Task: estimate the r²SCAN+rVV10 result for rhombohedral CCdN2 [R-3m] (uniaxially strained by +1.5% along [11-20]).
Answer: atomic volume 13.1 Å³ per atom
In experiments on unstrained CCdN2 (R-3m), the volume is 13.10 Å³/atom (diffraction).